Formula, Symmetry, System, Method, Remark, Result, measured
InAl2BSb4, "R3m, no. 160", -, MACE-MPA-0 (machine-learned potential), -, Hill-averaged shear modulus GH 20.38 GPa; polycrystalline Young's modulus (Hill) 54.12 GPa; C11 79.63 GPa; C12 35.79 GPa; C13 36.51 GPa; C33 96.20 GPa, -
TiNb2VN4, "Pmm2, no. 25", -, r²SCAN+SOC, -, cell volume per atom 9.9 Å^3/atom, -
Cu2ZnGeSeSTe2, "Cm, no. 8", -, r2SCAN, without LO-TO splitting, maximum zone-center phonon frequency (no LO-TO splitting) 301 cm-1, -
ordered PtSe1.5Te0.5, "P3m1, no. 156", uniaxial strain ε = +2% along [1-100], optB88-vdW, -, cell volume per atom 23.1 Å^3/atom, -
IrPdCuGa, "F-43m, no. 216", "+2% biaxial strain parallel to (001), zero out-of-plane strain", SOGGA, -, lowest zone-center optical phonon frequency (negative if imaginary) 133.4 cm-1, -
Pb4CdSTe4, "R-3m, no. 166", uniaxial strain ε = +1% along [1-100], r²SCAN0+SOC, -, "calculated minimum vertical band gap 1.043 eV; elastic strain energy -0.285 meV atom⁻¹; uniaxial stress (+ tensile, − compressive) -0.020 GPa", -
Ba3SrI4Br4, "Pm, no. 6", -, r2SCAN, -, cell volume per atom 37.0 Å^3/atom, -
Ti6LiAs2, P-62m, -, PBEsol, without LO-TO splitting, maximum zone-center phonon frequency (no LO-TO splitting) 594 cm-1, -
MoAuSe4, "P2/m, no. 10", -, SevenNet-0 (machine-learned potential), -, formation energy per atom -0.28 eV/atom, -
PbCdSn2Se4, "C2/m, no. 12", -, HSE06, doubtful: it includes the strain energy of another functional's geometry, formation energy per atom -0.49 eV/atom, -
C6N4, P21/c, at 2 GPa, r²SCAN+D3(BJ), without LO-TO splitting, maximum zone-center phonon frequency (no LO-TO splitting) 2343 cm-1, -
Nb8Al, "Fmmm, no. 69", -, HSE06, -, formation energy per atom -0.07 eV/atom, -
CsRbThGeS4, "P2/m, no. 10", -, PBEsol, -, harmonic mean of the directional hole effective masses 0.605 mₑ; Hill-averaged shear modulus GH 23.25 GPa; polycrystalline Young's modulus (Hill) 59.15 GPa; Poisson's ratio (Voigt–Reuss–Hill average) 0.272; aggregate compressional wave velocity VP 3.941 km/s, -
GaAlBSb3, Imm2, -, LDA, -, transverse sound velocity vt of the polycrystalline aggregate 2.777 km/s; Debye temperature from elastic constants 316.8 K, -
ScInS3, "Cmc2_1, no. 36", -, rVV10, -, cell volume per atom 23.8 Å^3/atom, -
Rb2CdF4, "I4/mmm, no. 139", -, PET-MAD-S 1.6 (machine-learned potential), -, C44 12.81 GPa; Poisson's ratio (Voigt–Reuss–Hill average) 0.319; aggregate compressional wave velocity VP 3.903 km/s; transverse sound velocity vt of the polycrystalline aggregate 2.011 km/s; Debye temperature from elastic constants 250.3 K, -
Mg6TiO8, "Fm-3m, no. 225", -, PBEsol, -, bulk modulus B0 140 GPa, -
LaPd2Au4, I4/mmm, -, PBEsol, -, C33 234.0 GPa; C44 33.13 GPa; Poisson's ratio (Voigt–Reuss–Hill average) 0.371; aggregate compressional wave velocity VP 3.687 km/s; transverse sound velocity vt of the polycrystalline aggregate 1.670 km/s; Debye temperature from elastic constants 211.8 K, -
BaSr2Ca3, P4/mmm, -, PBEsol, -, cell volume per atom 46.8 Å^3/atom, -
MgHgBeS3, "Imm2, no. 44", "-4.5% biaxial strain parallel to (001), zero out-of-plane strain", r²SCAN+rVV10, -, calculated minimum vertical band gap 2.151 eV, -
antiperovskite Cr3PtN, -, -, BEEF-vdW, not the ground state; doubtful, density of states N(E) averaged over approximately EF ± 0.2 eV 1.531 states/eV per atom, -
SiC3O8, C2, -, PBEsol, -, mean electronic dielectric constant ε∞ 2.719; directionally averaged long-wavelength refractive index 1.649, -
Fe3GaSn2, P6/mmm, -, HSE06, -, largest on-site spin moment 2.945 μB, -
SrCuSeF, "P4/nmm, no. 129", uniaxial strain ε = -1% along [110], HLE17, -, calculated minimum vertical band gap 2.252 eV, "SrCuSeF (P4/nmm): optical gap 2.8 eV (at an unstated temperature, by optical transmission, on a film)"